Simulation summary

TaCu2Al (P4/mmm) was studied in LDA, where its E_form equals -0.12 eV per atom. CuPd (P3m1) was studied in rev-vdW-DF2, where its calculated bandgap energy equals 0.00 eV. Measurements on CuPd (Pm-3m) find a band gap of 0 eV (metallic, no gap).